Computed values

- CuFeSe2 (P3m1): PET-OMat-S (machine-learned potential) volume 21.4 Å³ per atom [measured: CuFeSe2 (P-42c): volume = 21.12 Å³/atom (diffraction)]
- HfSi3O8 (Cmmm): HSEsol computed smallest direct gap 5.049 eV
- 2H-carborundum (P63mc), at 12 GPa, started as wurtzite: HSE06@PBE computed smallest direct gap 5.195 eV [measured: SiC (3C, F-43m) at ambient pressure: smallest direct gap = 6.0 eV (298 K)]
- RuZrSr2O6 (C2/m): DFT (PBEsol) density of states within about 0.2 eV of the Fermi level 0.258 states/eV per atom, spin polarisation near the Fermi level -94.78 %, largest spin moment on one atom 1.063 μB
- MnCo2O5 (C2/c): PBE+U volume 10.1 Å³ per atom
- NbTaK2O6 (R3m), -4.5% biaxial strain in the (11-20) plane: r2SCAN meta-GGA volume 12.1 Å³ per atom
- SmNaS2 (P4/mmm), -1.6% biaxial strain in the (001) plane: DFT (PBE) volume 22.7 Å³ per atom
- β-PbLi: DFT (PBEsol) volume 21.6 Å³ per atom [measured: volume = 21.84 Å³/atom (diffraction)]
- Rb2GeSe3 (C2/m): DFT (PBEsol) hole mass (harmonic mean over directions) 1.522 m_e
- AlGa2Sc3N6 (Cm), +1.6% biaxial strain in the (100) plane, other dimensions held: AM05 hole mass (harmonic mean over directions) 0.794 m_e
- AlGaInScS6 (R3), -1.5% biaxial strain in the (11-20) plane, other dimensions held: DFT (PBE) energy relative to the unstrained cell 5.830 meV/atom, mean in-plane stress, positive in tension -3.009 GPa
- ordered Ge0.25Si0.75O2 (P312), P312 order with 38% unlike pairs: DFT (PBE) (remark: doubtful: it includes the strain energy of another functional's geometry) energy relative to the P3 order -1.014 meV/atom
- In5S5Cl (P21/m), +0.75% biaxial strain in the (001) plane: DFT (PBE) (remark: doubtful: the k-points may have missed a band edge, or a crossing of bands) hole mass (harmonic mean over directions) 0.870 m_e
- Re3B (Cmcm), -1% uniaxial strain along [100]: PET-OMat-S (machine-learned potential) volume 12.6 Å³ per atom [measured: unstrained Re3B (Cmcm): volume = 12.21 Å³/atom (diffraction)]
- Mo5Nb3N8 (Cm), +0.8% uniaxial strain along [100]: DFT (PBE) volume 10.4 Å³ per atom
- ordered Hf0.25Ti0.75O2 (Cm), +4.5% shear strain between [100] and [010]: SCAN computed band gap 3.36 eV